| compound | space group | case | theory | remark | result | measured |
|---|---|---|---|---|---|---|
| Ba3SrCa2 | P4/mmm | (110) facet, slab thickness = 6.6 Å | PET-OMat-S (machine-learned potential) | - | γ_surf 0.24 J/m² | - |
| RbC2N2I3 | Pmmn | neutral N vacancy, 32-atom cell | GGA-PBEsol | doubtful: differences from other cells or methods may come from unequal k-meshes, smearings or other settings | maximum local spin moment 0.586 μ_B | - |
| Ti6RuFe | I4/mmm | (100) facet, slab thickness = 10.6 Å | N12 | doubtful: it includes the strain energy of another functional's geometry | γ_surf 2.16 J/m² | - |
| NaAg2PS4 | I-42m | neutral silver antisite on the phosphorus site (AgP), 32-atom simulation cell, with respect to the elemental phases | GGA-PBEsol | - | energy of formation 4.30 eV | - |
| monoclinic GeO2 | P21/c | (001) facet, slab thickness = 4.4 Å | HSE | - | calculated energy gap 3.50 eV | bulk GeO2 (rutile, P42/mnm): band gap 4.6 eV (single crystal, spectroscopic ellipsometry) |
| InGaB2As2P2 | P1 | - | HSE | doubtful: it includes the strain energy of another functional's geometry | InGaB2As4–InGaB2P4 mixing energy (Cm endmembers as reference) 13.19 meV per atom | - |
| Zr6Cu2PN | C2/m | - | GGA-PBEsol | - | polycrystalline longitudinal sound velocity 5.593 km/s; isotropic aggregate V_S 2.913 km/s; Θ_D (elastic) 373.5 K | - |
| MnFe2Al3 | - | slab cut parallel to the (101) plane, ~8 Å slab cut parallel to {310} of the cubic parent structure, with Cd occupying the outermost Al sites | GGA-PBEsol | doubtful | magnetic moment per atom 0.91 Bohr magnetons per atom | - |
| Zr2CdAu | P21/m | - | GGA-PBEsol | - | enthalpy of formation -0.33 eV atom⁻¹ | - |
| Pd5Ag7 | C2/m | (100) facet, slab thickness = 19.3 Å | WC | - | density of states within about 0.2 eV of the Fermi energy 0.393 states/eV per atom | - |
| In4P2AsSb | P3m1 | (11-20) facet, slab thickness = 8.6 Å | HSE | - | calculated energy gap 1.69 eV | - |
| WNi3Ru | Cm | - | PET-OMat-S (machine-learned potential) | - | isotropic aggregate V_S 2.793 km/s; Θ_D (elastic) 402.2 K | - |
| Hf2TiS5Se | Cm | 2D sheet, 2-layer slab | r²SCAN+rVV10 | - | cleaving energy 0.33 J/m² | - |
| WRu3 | I4/mmm | (100) surface, 3.8 Å film | GGA-PBEsol | - | γ_surf 3.40 J/m² | - |
| IrBi2O6 | Pc | Sn substituting for Bi (site 2 of 2), 12.5% Sn | GGA-PBEsol | doubtful: the cells may differ in a second way, such as a distortion that only some of them made, so their differences needn't come from the stated change | density of states within about 0.4 eV of the Fermi energy 0.508 states/eV per atom | - |
| Ba2MgAu6Al | - | slab cut parallel to the (11-20) plane, ~10 Å thick, indexed on the ordered crystal's axes, outermost Au replaced by Cu | r²SCAN | - | vacuum work function 3.75 eV | - |
| La2AuCu4Sn3 | C222 | Li substituting for Cu (site 1 of 3), 1 in 12 | GGA-PBEsol | - | density of states within about 0.4 eV of the Fermi energy 0.456 states/eV per atom | - |
| HfIrCoAl | I-4m2 | - | r²SCAN+rVV10 | - | density of states within about 0.4 eV of the Fermi energy 0.245 states/eV per atom; spin polarization ratio near the Fermi energy 93.82 %; maximum local spin moment 1.288 μ_B | - |
| CoC4N2H4Cl2 | Cmmm | - | r²SCAN+rVV10 | - | volume per atom 11.3 Å³ per atom | volume 11.60 Å³/atom (180 K, diffraction) |
| LiRuO3 | R-3c | - | PBEsol+DMFT | - | largest persistent d-electron local moment in the paramagnet 0.777 μ_B; maximum instantaneous local moment of a d shell 1.842 μ_B; quasiparticle mass enhancement 1/Z 1.779 | - |
| Nb2VC2 | C2/m | - | GGA-PBEsol | - | lowest q = 0 optical phonon frequency ν_opt (minus sign if imaginary) 179.0 cm⁻¹ | - |
| Nb4Co3Ni5 | Amm2 | - | PET-OMat-S (machine-learned potential) | - | isotropic aggregate V_S 2.993 km/s; Θ_D (elastic) 425.2 K | - |
| La2Ga2Sn | P4/mbm | neutral vacancy on the gallium sublattice (VGa), 30 atoms per supercell | HSE03 | - | density of states within about 0.4 eV of the Fermi energy 0.521 states/eV per atom | - |
| NaAgIn2Te4 | I-42m | (100) facet, slab thickness = 12.8 Å | PBEsol+D3(BJ) | doubtful: it includes the strain energy of another functional's geometry | γ_surf 0.79 J/m² | - |